mBEEF predicts that Te2SeSO8 (Cm, no. 8) (uniaxial [100] strain of -2.4%) has a harmonic average of the effective mass of holes over crystal directions of 3.317 m0. mBEEF predicts that ordered Cd0.5Hg0.5S (R3m, no. 160) (-0.75% equibiaxial strain in (10-10)) has an elastic strain energy of 0.951 meV per atom and an average in-plane stress (tensile positive) of -0.616 GPa. r2SCANh+SOC gives Sn2Pb4S3Se3 (Cm, no. 8) a calculated min. direct gap of 0.509 eV. GGA-PBEsol gives BaAs2O6 (C2/c, no. 15) (uniaxial [001] strain of +0.75%) (remark: doubtful) a harmonic average of the effective mass of holes over crystal directions of 1.753 m0. PBEsol+SOC gives Ga2Fe6N (P4/mmm, no. 123) a magnetic moment per atom of 1.01 μB/atom. PET-OMat-S (machine-learned potential) predicts that Al4N2AsSb (P3m1) (at 15 GPa) has a volume of 14.3 Å^3/atom. r²SCAN predicts that ZnHg2Se3 (P-3m1, no. 164) has a volume of 22.0 Å^3/atom. PET-OMAD-S (machine-learned potential) predicts that Al3Nb5C (P63/mcm, no. 193) has a formation energy per atom of -0.39 eV/atom. PET-OMat-S (machine-learned potential) gives In4NAs2Sb (R3m, no. 160) (uniaxial [0001] strain of -2%) a volume of 27.4 Å^3/atom. MACE-MPA-0 (machine-learned potential) gives La2Ba2O5 (P4/mmm, no. 123) (remark: without LO-TO splitting) a maximum zone-center phonon frequency (no LO-TO splitting) of 571 cm^-1. WC gives Ga5N2P2As (Imm2) (+2% uniaxial strain along [010], other dimensions held) a calculated min. direct gap of 0.383 eV. In the lab, C22H14N2 (P21/c) at ambient pressure shows a volume of 9.59 Å³/atom (293 K, diffraction). r2SCAN+D3(BJ) gives C22H14N2 (P21/c, no. 14) (pressurized to 4.5 GPa) a volume of 7.7 Å^3/atom. r2SCAN+rVV10 predicts that Al3RhNi2 (P3m1, no. 156) has a volume of 13.0 Å^3/atom. optB88-vdW predicts that TaRu (P4/nmm) has a density of states within about 0.2 eV of the Fermi energy of 0.896 states/eV per atom and a Fermi-surface average of vF of 3.202 10⁵ m/s. optB88-vdW gives VTaNb3N5 (Cm, no. 8) (+2% equibiaxial strain in (001)) (remark: doubtful: the average over energy may be far from the value at the Fermi level itself, and can even change the other way) a density of states within about 0.2 eV of the Fermi energy of 0.133 states/eV per atom. MACE-MPA-0 (machine-learned potential) predicts that HfSc2Ca3O9 (P-3m1, no. 164) has a formation energy per atom of -3.03 eV/atom. rev-vdW-DF2 gives PtSnS4 (P3m1, no. 156) a harmonic average of the effective mass of holes over crystal directions of 1.071 m0, a Hill-averaged shear modulus GH of 25.79 GPa, a VRH Young's modulus of 64.58 GPa, an elastic constant C11 of 153.3 GPa and an elastic constant C12 of 44.07 GPa. LDA gives Mg2SrBaSi2 (P4mm, no. 99) (uniaxial [100] strain of -2.4%) a volume of 25.4 Å^3/atom. MACE-MPA-0 (machine-learned potential) predicts that Lu2Ba3S6 (I4/mmm, no. 139) has a formation energy per atom of -2.05 eV/atom. r²SCAN predicts that IrBa2O6 (Fm-3m, no. 225) has a density of states within about 0.2 eV of the Fermi energy of 0.642 states/eV per atom. SevenNet-l3i5 (machine-learned potential) gives In2CuCoNi2 (P3m1, no. 156) (+1.5% equibiaxial strain in (0001)) an elastic strain energy of 4.929 meV per atom and an average in-plane stress (tensile positive) of 3.690 GPa. SevenNet-l3i5+D3(BJ) (machine-learned potential) predicts that SnCd4Te5 (R3m) has a formation energy per atom of -0.29 eV/atom. GGA-PBEsol predicts that SnGeSeTe (R3m, no. 160) (+1% equibiaxial strain in (10-10)) (remark: doubtful: the gap is so narrow that the bands may be crossed or inverted) has a calculated band gap of 0.13 eV. GGA-PBEsol predicts that Fe2Rh5Ni (I4/mmm) has a calculated band gap of 0.00 eV.